- TaNbP2 (P-6): PBEsol density 7.906 g/cm3, mean nearest-neighbour distance 2.426 Å, lattice parameter a 6.126 Å, lattice constant c 6.511 Å, ⟨d_NN⟩ (P site, 5-fold coordination) 2.477 Å
- TaFeCaPbO6 (F-43m), at 12 GPa: PBE (remark: doubtful) lattice parameter a 7.669 Å, density 8.541 g/cm3, mean nearest-neighbour distance 2.049 Å, minimum distance from O to its nearest neighbors 1.873 Å, distance from O to its farthest first-shell neighbor 1.962 Å, relative volume variation -5.654 %
- CuPdCo (P3m1): LDA total magnetic moment per atom 0.64 μ_B/atom
- Sb10Te3 (R-3m): PET-OMat-S (machine-learned potential) average volume per atom 32.9 Å^3/atom [experimental value: volume 30.84 Å³/atom (293 K, diffraction)]